DFT (PBEsol) gives HfV3O6 [R-3] a volume per atom of 12 Å^3/atom.
DFT (PBEsol) gives Lu4AsTe3 [Cmmm] (at 1.5 GPa) a volume per atom of 25 Å^3/atom.
HSE06 hybrid DFT predicts that Cu2CdSiS4 [I-42m] has a volume per atom of 19 Å^3/atom. In experiments on Cu2CdSiS4 (Pmn21), the volume is 19.24 Å³/atom (diffraction).
MACE-MPA-0 (machine-learned potential) gives Hf2TaFe4Ge4 [Immm] a volume per atom of 15 Å^3/atom.
PET-OMat-S (machine-learned potential) gives VIr4Ge3 [I4/mmm] a volume per atom of 15 Å^3/atom.
rev-vdW-DF2 gives MnTe2 [R-3m] (-0.8% isotropic strain within the (0001) plane) a volume per atom of 25 Å^3/atom. In the lab, unstrained MnTe2 (Pa-3) shows a volume of 27.89 Å³/atom (diffraction).
GFN1-xTB (tight binding) gives Pb3SnSe3Te [Amm2] a volume per atom of 26 Å^3/atom.
DFT-LDA gives C15 NpIr2 a volume per atom of 17 Å^3/atom. As measured, NpIr2 (Fd-3m) has a volume of 17.64 Å³/atom (diffraction).
BEEF-vdW predicts that Sr2NiTeO6 [Immm] (parallel magnetic moments) has a volume per atom of 13 Å^3/atom. Experiment gives Sr2NiTeO6 (C2/m) a volume of 12.34 Å³/atom (diffraction).
DFT (PBEsol) gives RbCrI3 [C2/m] a volume per atom of 36 Å^3/atom. Experimentally, RbCrI3 (C2) has a volume of 37.65 Å³/atom (diffraction).
MACE-MPA-0 (machine-learned potential) predicts that DyCoAl2 [Cmcm] has a volume per atom of 18 Å^3/atom.
r²SCAN+D3(BJ) gives CIAs [Pmmn] a volume per atom of 34 Å^3/atom.